First-principles data

| Compound | Symmetry | Case | Method | Remark | Result | measured |
|---|---|---|---|---|---|---|
| GeBiSb₃Te₇ | No. 156 | +2% biaxial strain in the (0001) plane | rev-vdW-DF2 | - | total energy per atom referenced to zero strain 5.210 meV/atom; mean in-plane stress (negative in compression) 1.283 GPa | - |
| Cs₂AuInBr₆ | No. 225 | on the lattice of Cs2AgInBr6 | PBE+D3 | - | minimum optical phonon frequency ω_min at the Γ point (imaginary modes negative) 17.48 cm-1 | - |
| BaZnNF | No. 129 | - | revPBE | - | hole effective mass (harmonic mean over directions) 0.884 m₀ | - |
| HfZrGe₂Se₈ | No. 21 | on the lattice of HfZrTi2Se8 | DFT (r2SCAN) | - | near-Fermi-level density of states (DOS, window half-width ≈ 0.4 eV) 0.449 states/eV per atom | - |
| TaNbS4 | P-6m2 | +2.4% biaxial strain in the (0001) plane | rev-vdW-DF2 | - | average volume per atom 19.5 A^3/atom | - |
| layered Li₂MnO₃ | No. 12 | +3% biaxial strain in the (001) plane, other dimensions held | vdW-DF | - | hole effective mass (harmonic mean over directions) 2.736 m₀; largest local magnetic moment (spin contribution) 2.633 μB | unstrained Li2MnO3 (C2/m): ordered moment = 2.345 μB (for Mn, 6 K, neutron powder diffraction) |
| Y2Al3BN6 | P3m1 | - | DFT (PBEsol) | doubtful: it includes the strain energy of another functional's geometry | formation enthalpy -1.08 eV per atom | - |
| SnAl | No. 194 | - | WC | doubtful | DOS at EF 0.438 states/eV per atom; average vF 6.823 10⁵ m/s | - |
| Pb₃Nb₂O₈ | No. 5 | - | DFT (r2SCAN) | - | calculated smallest valence-to-conduction band gap at the same k-point 3.829 eV | - |
| WCrB₈ | No. 12 | -4.5% biaxial strain in the (100) plane | RPBE | - | calculated bandgap energy 0.00 eV | - |
| SnGe | No. 44 | -1% uniaxial strain along [010] | MACE-MPA-0 (machine-learned potential) | - | average volume per atom 29.0 A^3/atom | - |
| rhombohedral Ba₂BiTaO₆ | - | - | DFT (PBE) | - | average volume per atom 16.1 A^3/atom | - |